{"compound": "Cd4ZnSeTe4", "space_group": "No. 8", "method": "MS-PBEl", "direction-averaged hole mass m_h (harmonic mean) [m_e]": 0.193}
{"compound": "MoWS4", "space_group": "No. 187", "method": "PBEsol+DMFT", "highest long-lived on-site d-electron moment in the paramagnetic (PM) phase [μ_B]": 0.066, "maximum instantaneous local moment of a d shell [μ_B]": 1.728}
{"compound": "HfTi2Al2N5", "space_group": "No. 166", "method": "PBEsol", "E_f [eV per atom]": -1.58}
{"compound": "Ga2AlAs3", "space_group": "No. 119", "system": "biaxially strained by +2.4% in the (001) plane", "method": "PBEsol", "V/N [A^3/atom]": 23.3}
{"compound": "SbNO2F6", "space_group": "No. 65", "method": "r2SCAN50", "calculated minimum direct energy gap [eV]": 10.30}
{"compound": "SnPtS4", "space_group": "No. 115", "method": "PET-OMat-S (machine-learned potential)", "C44 [GPa]": 33.93, "Poisson's ratio (Voigt–Reuss–Hill average)": 0.240, "v_L (polycrystal) [km s⁻¹]": 3.895, "v_t (polycrystal) [km s⁻¹]": 2.279, "Debye temperature (elastic) [K]": 265.3}
{"compound": "V3B4", "space_group": "Immm", "system": "+3% uniaxial strain along [001]", "method": "r2SCAN", "mean density of states in a window of roughly ±0.2 eV centred on E_F [states/eV per atom]": 0.397, "energy relative to the unstrained structure [meV per atom]": 14.05, "uniaxial stress σ (positive in tension) [GPa]": 17.31}
{"compound": "wurtzite CdSe", "experiment": "band gap = 1.74 eV (hexagonal), hole mass = 0.6 m_e", "method": "HSE06", "calculated minimum direct energy gap [eV]": 1.530, "direction-averaged hole mass m_h (harmonic mean) [m_e]": 0.279}
{"compound": "La2V2B3", "space_group": "No. 12", "method": "vdW-DF", "mean density of states in a window of roughly ±0.2 eV centred on E_F [states/eV per atom]": 0.583}
{"compound": "Zr2Ti3Ge4", "space_group": "No. 14", "system": "at p = 8 GPa", "method": "r2SCAN", "lattice parameter a [Å]": 6.829, "lattice constant b [Å]": 6.818, "c lattice constant [Å]": 6.666, "crystal density [g/cm^3]": 7.012, "average nearest-neighbor distance ⟨d_NN⟩ [Å]": 2.557, "shortest Ti–neighbor distance in the first coordination shell [Å]": 2.499}
{"compound": "Mg3TeSe2", "space_group": "Immm", "system": "+2% biaxial strain in the (010) plane", "method": "OFR2", "V/N [A^3/atom]": 22.4}
{"compound": "UGa", "space_group": "No. 187", "experiment": "UGa (Cmcm): volume = 21.03 Å³/atom (diffraction)", "method": "LDA", "V/N [A^3/atom]": 17.6}